Simulation summary

1. Ba2FeO5 in I4mm, spins up-up-down: LDA total magnetic moment per atom 0.08 μB per atom
2. Na2InAlTe4 in I-4: r²SCAN Debye temperature from elastic constants 134.7 K
3. Rb2SI4 in I4/mmm: HSE average volume per atom 47.8 A^3/atom
4. Pt2Pd3Cu in P4/mmm, +1.6% uniaxial strain along [100]: GGA-PBEsol average volume per atom 14.2 A^3/atom
5. orthorhombic CdPb$_{2}$S$_{2}$Se in Imm2, +2.25% shear strain between [001] and [100]: GGA-PBEsol hole effective mass (harmonic mean over directions) 0.213 mₑ, strain energy E$_{s}$ 1.403 meV per atom, shear stress component 0.814 GPa
6. tetragonal Ti-Mn-Pd compound Ti$_{4}$Mn$_{3}$Pd in P4/mmm, -1.6% uniaxial strain along [110]: SevenNet-l3i5 (machine-learned potential) strain energy E$_{s}$ 1.717 meV per atom, axial stress under uniaxial loading (tensile positive) -2.489 GPa
7. PbSi5Ge6 in P3m1: HSE average volume per atom 22.8 A^3/atom
8. Nb6W in C2/m: PET-OMat-S (machine-learned potential) average volume per atom 17.9 A^3/atom
9. tetragonal Mg-Zr-Ru-Rh compound MgZrRuRh in P4/nmm: r²SCAN average volume per atom 16.2 A^3/atom
10. cubic Al$_{6}$Ba$_{4}$O$_{12}$Te in I$\bar{4}$3m: HSE heat of formation -3.14 eV/atom
11. tetragonal Na$_{3}$FeO$_{4}$ (sodium iron oxide) in I4/mmm: MACE-MPA-0 (machine-learned potential) (remark: not the ground state; without LO-TO splitting) maximum zone-center phonon frequency (no LO-TO splitting) 590 1/cm
12. MnGaSi in Pnma: HSE average volume per atom 12.0 A^3/atom
13. monoclinic SrPb$_{5}$Te$_{6}$ (strontium lead telluride) in C2/m: r²SCAN mean Pb-site bond distance (CN = 6) 3.279 angstrom
14. rhombohedral C$_{8}$Si$_{3}$Sn$_{3}$ in R3m: GGA-PBEsol (remark: doubtful: the average over energy may be far from the value at the Fermi level itself, and can even change the other way) near-Fermi-level density of states (DOS, window half-width ≈ 0.4 eV) 0.052 states/eV per atom
15. cubic Rh-Cd compound Rh$_{7}$Cd in Fm$\bar{3}$m, on the lattice of Rh7In: WC near-Fermi-level density of states (DOS, window half-width ≈ 0.2 eV) 1.262 states/eV per atom
16. orthorhombic Zr-Fe-Pt compound Zr$_{8}$Fe$_{3}$Pt in C222: HSE (remark: doubtful: it includes the strain energy of another functional's geometry) heat of formation 0.01 eV/atom
17. monoclinic C$_{5}$H$_{8}$Cl$_{8}$Ta$_{2}$O$_{5}$ in P2$_{1}$/c: LDA calculated E$_{gap}$ 2.75 eV
18. hexagonal TaW$_{3}$S$_{8}$ (tantalum tungsten sulfide) in P$\bar{6}$m2, on the lattice of TaW3Se8: HSE calculated E$_{gap}$ 0.00 eV
19. monoclinic C$_{6}$H$_{3}$Cl$_{3}$ in C2/c, at 1 GPa: HSE06+D3 cell length a 9.333 angstrom, lattice parameter b 11.03 angstrom, length of lattice vector c 6.952 angstrom, density 1.818 g/cm^3, ⟨d$_{NN}$⟩ 1.313 angstrom, shortest bond length from H to its first coordination sphere 1.081 angstrom
20. monoclinic CrSi (chromium silicide) in P2$_{1}$/c: SOGGA average volume per atom 11.6 A^3/atom [experiment: CrSi (P213): volume 12.33 Å³/atom (diffraction)]
21. tetragonal AsCdGdO in P4/nmm, -2.4% biaxial strain in the (001) plane, other dimensions held: r2SCANh largest atomic spin magnetic moment 6.781 μ_B
22. LuNi4Ga2Al in R-3m, +1% biaxial strain in the (10-10) plane: SG4 near-Fermi-level density of states (DOS, window half-width ≈ 0.2 eV) 0.483 states/eV per atom
23. tetragonal Au-Cu-Li compound AuCu$_{2}$Li in I$\bar{4}$m2, on the lattice of AuCu2Mg: GGA-PBEsol near-Fermi-level density of states (DOS, window half-width ≈ 0.2 eV) 0.283 states/eV per atom, average Fermi velocity 9.385 10⁵ m/s
24. tetragonal Cr-Rh-Cu compound Cr$_{2}$RhCu in P4/mmm: EV93 total magnetic moment per atom 0.00 μB per atom